Calculated properties

- Hg<sub>2</sub>AuPtGe<sub>2</sub> (No. 166): SevenNet-l3i5 (machine-learned potential) atomic volume 22.8 A^3/atom
- CuPt-ordered Al<sub>0.5</sub>Ga<sub>0.5</sub>As (No. 160): GGA-PBEsol B<sub>0</sub> 71 GPa
- CsTlBrF2 (Imm2): r2SCAN+D3(BJ) computed lowest direct band-gap energy E<sub>dir</sub> 3.205 eV
- Sc4AlN5 (C2/m): GGA-PBE smallest first-neighbour distance of aluminum 2.150 Å, distance from Al to its farthest first-shell neighbor 2.180 Å
- α-beryllium chloride (No. 72): MACE-MPA-0+D3(BJ) (machine-learned potential) atomic volume 22.6 A^3/atom [lab value: volume = 22.58 Å³/atom (diffraction)]
- Sr2TiNbO6 (P4/mmm): GGA-PBEsol (remark: doubtful: it includes the strain energy of another functional's geometry) enthalpy of formation -3.26 eV atom⁻¹
- ZrTiCaBaO<sub>6</sub> (No. 216): r²SCAN computed energy gap 2.89 eV
- Al<sub>2</sub>Ga<sub>2</sub>P<sub>3</sub>As (No. 8): GGA-PBE atomic volume 21.5 A^3/atom